Pb2Te3 [C2/c, No. 15] by r2SCAN+rVV10 => cell volume per atom 34.2 Å³ per atom
Mg4NaNb4Ru2W [P4/mmm, No. 123] by DFT (r2SCAN) => cell volume per atom 19.2 Å³ per atom
AlGaGeN4Zn [P21, No. 4] by DFT (r2SCAN) => cell volume per atom 11.2 Å³ per atom
CaZnHf2O6 [R-3] by DFT (r2SCAN) => cell volume per atom 12.5 Å³ per atom
Na3Er4CuPd24O32 [Imm2] by DFT (r2SCAN) => cell volume per atom 11.9 Å³ per atom
Ca15KSb8 [P4mm, No. 99] by r2SCAN+rVV10 => cell volume per atom 31.7 Å³ per atom
BeLi3Na3S4 [P63mc, No. 186] by DFT (r2SCAN) => cell volume per atom 17.2 Å³ per atom
HfPd2Ag [I4/mmm] by DFT (r2SCAN) => cell volume per atom 16.4 Å³ per atom
S2TaTe4 [P1, No. 1] by r2SCAN+rVV10 => cell volume per atom 30.0 Å³ per atom
Cr3Fe2O12 [C2/c, No. 15] by r2SCAN+U+rVV10 => cell volume per atom 14.7 Å³ per atom
LaLuSe3 [Pnma] by r2SCAN+rVV10 => cell volume per atom 26.8 Å³ per atom
SrCa(O2)2 [C2] by DFT (r2SCAN) => cell volume per atom 13.8 Å³ per atom
Ca7AgMg16F48 [C2/m] by r2SCAN0 => cell volume per atom 12.8 Å³ per atom
4H-barium metagermanate [P63/mmc, No. 194] by DFT (r2SCAN) => cell volume per atom 12.8 Å³ per atom
BaCl4Pd [Cmc21, No. 36] by hybrid DFT (HSE06) => cell volume per atom 29.3 Å³ per atom [measured: BaCl4Pd (Pbcn): volume 27.02 Å³/atom (diffraction)]
CsCuTe3Th [Cmcm, No. 63] by r2SCAN+rVV10 => cell volume per atom 35.9 Å³ per atom